Calculated properties

Formula, Symmetry, System, Theory, Remark, Total magnetic moment per atom [μB per atom], lab value
L12-ordered Pt3Co, -, +3% isotropic strain within the (001) plane, HSE06 hybrid DFT, -, 0.8, unstrained Co0.25Pt0.75 (Pm-3m): saturation moment per atom = 0.61 μB
Y2Mn2CoNiGe4, C222, -, HSE06 hybrid DFT, doubtful: the cell isn't fully relaxed, 1.0, -
FeNaI4, I-4, -, DFT-LDA, -, 0.0, -
MnCd2Se3, P6_3mc, using the Cd2MnS3 cell parameters, r2SCAN meta-GGA, -, 0.8, -
B2 MnNi, -, "uniaxial ε_[001] = +4.5%, ε_⊥ = 0", DFT (PBEsol), -, 2.2, -
SnNiF6, R-3, -, HSEsol, -, 0.2, -
CuAlGaO4, Imma, -, r2SCAN+D3(BJ)-ATM, -, 0.1, -
GaMn2AgSe4, I-42m, -, DFT (PBEsol), not the ground state, 1.2, -
ZrVS3Te, P3m1, -, rVV10, -, 0.2, -
SnLiCo2, Fm-3m, using the Co2FeSn cell parameters, DFT (PBEsol), -, 0.0, -
Ru4CrNb3, Im-3m, -, WC, -, 0.5, -
Ga2Mn2La, I4/mmm, -, r2SCAN meta-GGA, not the ground state, 1.5, -
RuPbF6, R-3, using the PbMnF6 cell parameters, BEEF-vdW, -, 0.2, -
RhIrSrO6, P312, -, MS-PBEl, -, 0.0, -
CoIrMnGe, F-43m, at 3 GPa, DFT-LDA, -, 1.3, -
L10 CoFe, -, -, r2SCAN meta-GGA, -, 2.4, CoFe (Pm-3m): saturation moment per atom = 2.42 μB (ordered alloy)
ULi3O4, I4/mmm, +3% axial strain in the [100] direction, HSE06 hybrid DFT, -, 0.1, -
RbCrSe2, R3m, -, DFT-LDA, -, 0.8, -
AuCo2Fe2Ti, Imm2, +2% isotropic strain within the (001) plane, r2SCAN meta-GGA, doubtful, 1.2, -
SrMoF6, P312, +0.8% biaxial strain in the (11-20) plane, r2SCAN meta-GGA, -, 0.2, -
D03 Fe3Ga, Fm-3m, +6.75% shear strain between [001] and [110], DFT-LDA, -, 1.5, -
Hf2Mn3Ir, R-3m, -2% biaxial strain in the (11-20) plane, PBEsol+SOC, not the ground state, 0.8, -
NiIr2, P-3m1, -1% axial strain in the [11-20] direction, DFT-LDA, -, 0.0, -
Sn3FeMn2, Cmmm, -, r2SCAN meta-GGA, -, 1.4, -
ErKS2, R-3m, -, HSE06 hybrid DFT, not the ground state, 0.8, -
Au8FeMnSc2, I4/mmm, -, DFT-LDA, -, 0.6, -
VWS3Se, P3m1, -, r2SCAN+D3(BJ), -, 0.2, -
SnMo2S6, P-3m1, using the Hf2SnS6 cell parameters, DFT (PBEsol), -, 0.0, -
CuCrO2 (cuprous chromite), Cmcm, at 4.5 GPa, TASK, -, 0.0, -
Fe5SiAs, P4/mmm, -3% isotropic strain within the (001) plane, DFT (PBEsol), -, 1.3, -
In2AlCo4Ge, Pmmm, -, r2SCAN+rVV10, -, 0.3, -
InMn2AgTe4, I-42m, -, PBEsol+SOC, -, 0.0, -